How well do first-principles methods describe AgBi2Se3Cl (P21/m)?

Volume. Calculations give 25.42 Å³/atom with r²SCAN+rVV10, 26.64 Å³/atom with DFT-PBE, 24.83 Å³/atom with DFT-PBEsol and 26.12 Å³/atom with PET-MAD-S 1.6 (machine-learned potential). Experiment gives 25.25 Å³/atom (diffraction).